DFT results

Compound & Space group & Case & lab value & Functional & Calculated energy gap [eV] \\
\hline
InBa$_{2}$O$_{3}$F (100) & P4/nmm, tetragonal & 8.3 Å thick film & bulk InBa2O3F (P4/nmm): band gap = 4.28 eV (powder, diffuse reflectance) & r2SCAN & 2.00 \\
AlPd$_{4}$YMg$_{2}$ & R$\bar{3}$m, rhombohedral & - & - & HISS & 0.00 \\
AlInBP$_{3}$ & Cm, monoclinic & - & - & WC & 0.53 \\
RuPb8 & P-62m & - & - & HSE06 & 0.00 \\
Mo2AlSiGe2 & Amm2 & - & - & r2SCAN+rVV10 & 0.00 \\
AgNiSc$_{2}$ (110) & P4/mmm, tetragonal & 9.0 Å thick film & - & HSE06 & 0.00 \\
Al$_{3}$GaW$_{3}$Ge$_{2}$ (001) & C2, monoclinic & 6.7 Å thick film & - & HSE06 & 0.00 \\
AgPdCaSi$_{2}$ (100) & I$\bar{4}$m2, tetragonal & 6.3 Å thick film & - & r2SCAN+D3(BJ) & 0.00 \\